magnesium tin nitride (MgSnN2) in R3m was studied in HSE06, where its theoretical energy gap equals 0.62 eV. When MgSnN2 (alloy, Fm-3m) is measured, the band gap is 2.3 eV.